Calculated properties

- tetragonal ordered Li0.5K0.5Br (P4/mmm): PBE+D3(BJ) cell volume per atom 25.9 Å^3/atom
- tetragonal K2TaNbO6 (P4/mmm), -2.4% [001] uniaxial strain: PET-OMat-S (machine-learned potential) cell volume per atom 13.0 Å^3/atom
- monoclinic Ge2Sb2Se2Te3 (Cm), (100)-plane biaxial strain: +1.5%: DFT (r2SCAN) cell volume per atom 30.8 Å^3/atom
- hexagonal Mg2Cu (P6222): PET-MAD-S 1.6 (machine-learned potential) cell volume per atom 17.7 Å^3/atom; vs experiment: Mg2Cu (Fddd): volume 18.22 Å³/atom (diffraction)
- orthorhombic FeRhPtAl (Pmmm), +1% [010] uniaxial strain: DFT-PBEsol cell volume per atom 13.5 Å^3/atom
- trigonal ordered SnS0.5Se1.5 (P-3m1), (0001)-plane biaxial strain: +1%: PBE+D3 cell volume per atom 26.2 Å^3/atom
- SrPbTiSnO6 (Pmm2), +3% biaxial strain in the (001) plane: MACE-MPA-0 (machine-learned potential) cell volume per atom 13.9 Å^3/atom
- orthorhombic GaSbSeTe2 (Imm2): MACE-MPA-0 (machine-learned potential) cell volume per atom 28.1 Å^3/atom
- trigonal AlBNP (P3m1): rev-vdW-DF2 cell volume per atom 12.2 Å^3/atom
- orthorhombic ordered In0.25Al0.75 (Cmmm): WC cell volume per atom 18.8 Å^3/atom
- trigonal Sn2GeTe3 (P-3m1): DFT (r2SCAN) cell volume per atom 30.4 Å^3/atom
- rhombohedral YSc3In3N7 (R3m): DFT-PBEsol cell volume per atom 12.2 Å^3/atom